Comparing methods with experiment: lattice constant a

YNi4Cd (F-43m)
- calculated, DFT (r2SCAN): 6.97 Å
- lab: 7.031 Å (single crystal, 295 K, powder XRD with Si standard)

RuSn2 (I4/mcm)
- calculated, DFT (r2SCAN): 6.381 Å
- calculated, DFT-PBEsol: 6.355 Å
- lab: 6.389 Å (diffraction)

Li2ZnCl4 (Fd-3m)
- calculated, DFT-PBEsol: 10.24 Å
- lab: 10.346 Å (diffraction)

NaPdPS4 (I4/mcm)
- calculated, DFT (r2SCAN): 7.35 Å
- lab: 7.307 Å (X-ray diffraction)